crystal & symmetry & system & theory & remark & volume [Å³/atom] & measured \\
\hline
orthorhombic Sb$_2$Se$_3$ & - & - & r2SCAN+D3(BJ) & - & 27.7 & volume 26.92 Å³/atom (diffraction) \\
RbLiCdF6 & P312 & - & r²SCAN & - & 16.9 & - \\
LaZnAl & P$\bar{6}$m2, No. 187 & - & r²SCAN & - & 24.0 & - \\
NaLi$_2$Zr$_3$Rh$_3$Sn$_3$ & Imm2, No. 44 & at 3 GPa & r²SCAN & - & 16.8 & - \\
NbVC & P2$_1$/m, No. 11 & - & PET-OMat-S (machine-learned potential) & - & 12.7 & - \\
Sr2AlNbO6 & Fm-3m & - & HSE06 & - & 11.7 & - \\
ScS & P6$_3$/mmc, No. 194 & - & MS-B86bl & - & 18.3 & ScS (Fm-3m): volume 17.23 Å³/atom (diffraction) \\
HfZr$_2$Cu & P4/mmm, No. 123 & - & PET-OMat-S (machine-learned potential) & - & 20.0 & - \\
BeSiP$_2$ & Pna2$_1$, No. 33 & - & r²SCAN & - & 16.7 & - \\
Li2LuBiTe4 & P2/m & - & AM05 & - & 28.0 & - \\
Li2PbGeCl6 & R3 & - & MACE-MPA-0 (machine-learned potential) & - & 25.4 & - \\
SrLaPt$_2$Ge$_6$ & Amm2, No. 38 & - & PET-OMat-S (machine-learned potential) & - & 20.9 & - \\
HfRh$_2$Ni & P4/mmm, No. 123 & - & AM05 & - & 13.9 & - \\
NbHf$_5$C$_6$ & P$\bar{3}$m1, No. 164 & - & HSE06 & - & 12.2 & - \\
NaScSeTe & R3m, No. 160 & - & PET-MAD-S 1.6+D3(BJ) (machine-learned potential) & - & 25.1 & - \\
CaCuO2 & P4/mmm & - & PET-OMAD-S (machine-learned potential) & - & 11.5 & - \\
AgCuSb & F-43m & - & HSE12+SOC & - & 19.7 & - \\
ordered Rb$_{0.5}$K$_{1.5}$ZnAsH & Pm, No. 6 & - & SevenNet-l3i5+D3(BJ) (machine-learned potential) & - & 25.4 & - \\
BaLaNi2Ru2Ge4 & C222 & - & MACE-MPA-0 (machine-learned potential) & - & 19.7 & - \\
LaAl$_2$Si$_2$ & P$\bar{3}$m1, No. 164 & - & r2SCAN+D3(BJ) & - & 21.5 & - \\
Ba2SbZnN & P4/mmm & - & LDA & - & 26.7 & - \\
TiMnTe$_4$ & P$\bar{3}$m1, No. 164 & at 2 GPa & rVV10 & - & 25.9 & - \\
Li$_5$BiF$_8$ & C2/m, No. 12 & - & PBEsol & doubtful: it relaxed to a cell whose proportions differ from the given one's by over 8% & 11.4 & - \\
ZrV2N & P4/nmm & - & MS-B86bl & - & 13.1 & - \\
4H-SnS$_2$ & - & - & vdW-DF-C09 & - & 22.3 & - \\
ordered CoPt$_4$Zn$_{0.5}$Cd$_{0.5}$ & I4/mmm, No. 139 & at 10 GPa & r²SCAN & - & 14.1 & - \\
HfScSi & Ima2, No. 46 & - & PET-OMat-S (machine-learned potential) & - & 19.3 & - \\
MoFe$_2$Al & Fm$\bar{3}$m, No. 225 & - & MS2 & not the ground state & 12.2 & - \\
La$_8$Se$_3$O & Cm, No. 8 & - & PBEsol & - & 31.1 & - \\
Pb$_7$SnSe$_8$ & Fm$\bar{3}$m, No. 225 & - & BEEF-vdW & - & 30.7 & - \\
α-rhombohedral B & - & - & MACE-MPA-0+D3(BJ) (machine-learned potential) & - & 7.0 & volume 7.32 Å³/atom (diffraction) \\
ordered GeS$_{0.75}$Te$_{0.25}$ & R3m, No. 160 & - & LDA & - & 23.2 & - \\